{"compound": "orthorhombic Cl3 Rb1 Sr1", "space_group": "Pnma", "method": "r²SCAN+rVV10", "slope of E_g versus pressure [meV/GPa]": 165, "calculated band gap volume deformation potential [eV]": -3.62, "calculated direct band gap deformation potential ∂E_g,dir/∂ln V [eV]": -3.62, "K [GPa]": 21.9}
{"compound": "rhombohedral Cs1 Pt2 Se3", "space_group": "R-3m", "method": "r²SCAN+rVV10", "slope of E_g versus pressure [meV/GPa]": -43.4, "calculated band gap volume deformation potential [eV]": 1.26, "calculated direct band gap deformation potential ∂E_g,dir/∂ln V [eV]": 1.26, "K [GPa]": 29.0}
{"compound": "hexagonal calcium zinc oxysulfide (CaZnOS)", "space_group": "P63mc", "method": "r2SCAN meta-GGA", "slope of E_g versus pressure [meV/GPa]": 62.2, "calculated band gap volume deformation potential [eV]": -4.84, "calculated direct band gap deformation potential ∂E_g,dir/∂ln V [eV]": -4.84, "K [GPa]": 77.8}
{"compound": "SrAg2GeF8", "space_group": "P2/m", "method": "r2SCAN meta-GGA", "slope of E_g versus pressure [meV/GPa]": -3.2, "calculated band gap volume deformation potential [eV]": 0.13, "calculated direct band gap deformation potential ∂E_g,dir/∂ln V [eV]": 0.13, "K [GPa]": 39.3}
{"compound": "monoclinic Fe3 O14 P4 Zn1", "space_group": "P21/c", "method": "r²SCAN+U", "slope of E_g versus pressure [meV/GPa]": 44.2, "calculated band gap volume deformation potential [eV]": -4.67, "calculated direct band gap deformation potential ∂E_g,dir/∂ln V [eV]": -4.62, "logarithmic derivative of the magnetic moment with respect to volume": 0.04, "K [GPa]": 106}
{"compound": "triclinic Co1 F12 O4 S2 Sb2", "space_group": "P-1", "method": "r²SCAN+U+rVV10", "slope of E_g versus pressure [meV/GPa]": -19.8, "calculated band gap volume deformation potential [eV]": 0.31, "calculated direct band gap deformation potential ∂E_g,dir/∂ln V [eV]": 0.28, "logarithmic derivative of the magnetic moment with respect to volume": -0.01, "K [GPa]": 15.9}
{"compound": "tetragonal Ca1 Ge2 N4 Sr1", "space_group": "I-4", "method": "r2SCAN meta-GGA", "slope of E_g versus pressure [meV/GPa]": 37.0, "calculated band gap volume deformation potential [eV]": -4.14, "calculated direct band gap deformation potential ∂E_g,dir/∂ln V [eV]": -4.14, "K [GPa]": 112}
{"compound": "24R-carborundum", "space_group": "R3m", "method": "r2SCAN meta-GGA", "slope of E_g versus pressure [meV/GPa]": -0.9, "calculated band gap volume deformation potential [eV]": 0.20, "calculated direct band gap deformation potential ∂E_g,dir/∂ln V [eV]": 0.03, "K [GPa]": 228, "observed": "SiC (3C, F-43m): pressure slope of the gap = -4 meV/GPa (indirect gap, initial slope at zero pressure, corrected for TO(X) phonon shift, optical absorption); SiC (zinc-blende (B3, 3C), F-43m): bulk modulus = 228 GPa (powder, 300 K, in situ synchrotron XRD)"}